Simulation summary

B1 tantalum carbide was studied in RPBE, where its heat of formation equals -0.55 eV atom⁻¹. Experimentally, it has a formation enthalpy of -144.63 kJ/mol (298 K).
Within BEEF-vdW, with its ensemble's spread, TiB (space group Pnma) is found to have a heat of formation of -0.84 eV atom⁻¹. When it is measured, the formation enthalpy is -160.25 kJ/mol (298 K).
tetragonal LiBa4Ga5Se12 (space group P-421c) was studied in vdW-DF2, where its heat of formation equals -1.26 eV atom⁻¹.
Within rev-vdW-DF2, YAB (YAB) is found to have a heat of formation of -3.00 eV atom⁻¹.
Within DFT (PBE), B2 ScCu (space group Pm-3m) is found to have a heat of formation of -0.29 eV atom⁻¹.
monoclinic Sb5O7I (space group P21/c) was studied in RPBE (remark: it relaxed far from the starting structure), where its heat of formation equals -1.10 eV atom⁻¹.
Ba2In2Se5 (space group Pbca) was studied in vdW-DF-cx, where its heat of formation equals -1.28 eV atom⁻¹.
rhodochrosite (manganese carbonate) was studied in BEEF-vdW, where its heat of formation equals -1.52 eV atom⁻¹. As measured, it has a formation enthalpy of -895 kJ/mol (MgCO3 type, 298 K).
Heusler Co2TiGa was studied in DFT (r2SCAN), where its heat of formation equals -0.51 eV atom⁻¹. Measurements on it find a formation enthalpy of -217 kJ/mol (give or take 0.027, at 298 K, by direct synthesis calorimetry).
ferruccite (sodium fluoroborate) (space group Cmcm) was studied in HSEsol, where its heat of formation equals -3.13 eV atom⁻¹. In the lab, it shows a formation enthalpy of -1844.7 kJ/mol (298 K).
rutile MgF2 (space group P42/mnm) was studied in RPBE, where its heat of formation equals -3.41 eV atom⁻¹. Measurements on it find a formation enthalpy of -1124 kJ/mol (rutile).
CdI2-type GeI2 (space group P-3m1) was studied in DFT (PBEsol), where its heat of formation equals -0.34 eV atom⁻¹. In the lab, it shows a formation enthalpy of -92 kJ/mol, or -0.318 eV/atom (298 K).
triclinic AgPd(IO3)3 (space group P-1) was studied in BEEF-vdW, where its heat of formation equals -0.28 eV atom⁻¹.
monoclinic Zn2Te3O8 (space group C2/c) was studied in hybrid DFT (HSE06), where its heat of formation equals -1.17 eV atom⁻¹. When it is measured, the formation enthalpy is -1.373 eV/atom (powder, 298.15 K, acid-solution calorimetry in 5 N HCl).
cubic europium(II,III) sulfide (Eu3S4) (space group I-43d) was studied in vdW-DF3-opt2, where its heat of formation equals -2.12 eV atom⁻¹.
Within MACE-MPA-0 (a learned potential that was trained on PBE), at its own relaxed structure and not DFT's, L12 YPd3 (space group Pm-3m) is found to have a heat of formation of -0.85 eV atom⁻¹. In the lab, it shows a formation enthalpy of -316 kJ/mol (give or take 0.067, by direct synthesis calorimetry).
monoclinic Ba2ZnV2O8 (space group P21/c) was studied in RPBE, where its heat of formation equals -2.49 eV atom⁻¹.
EuF2 (space group Fm-3m) was studied in r2SCAN+D3, where its heat of formation equals -4.12 eV atom⁻¹. When it is measured, the formation enthalpy is -1188 kJ/mol.
Within r2SCAN, corrected for spin-orbit coupling, monoclinic lead chromate (PbCrO4) (space group P21/c) is found to have a heat of formation of -1.70 eV atom⁻¹. Measurements on it find a formation enthalpy of -930.9 kJ/mol (298.15 K).
trigonal Ba3Bi2TeO9 (space group P-3c1) was studied in PBE0, where its heat of formation equals -1.94 eV atom⁻¹.
PtAs2 (space group Pa-3) was studied in DFT (PBEsol), where its heat of formation equals -0.55 eV atom⁻¹. In the lab, it shows a formation enthalpy of -176 kJ/mol (give or take 0.051, at 298 K, from decomposition pressures by torsion effusion).
MgCu2 Laves phase was studied in OFR2, where its heat of formation equals -0.12 eV atom⁻¹. Experiment gives it a formation enthalpy of -35.1 kJ/mol, or -0.121 eV/atom (cubic, 298 K).
Within r2SCAN+rVV10, tetragonal beryllium sulfate (BeSO4) (space group I-4) is found to have a heat of formation of -2.02 eV atom⁻¹. When BeSO4 (I-4) is measured, the formation enthalpy is -288.05 kcal/mol (α, 298 K).
monoclinic lithium carbonate was studied in r2SCAN+D3, where its heat of formation equals -2.05 eV atom⁻¹. Experiment gives it a formation enthalpy of -1215.9 kJ/mol (298 K).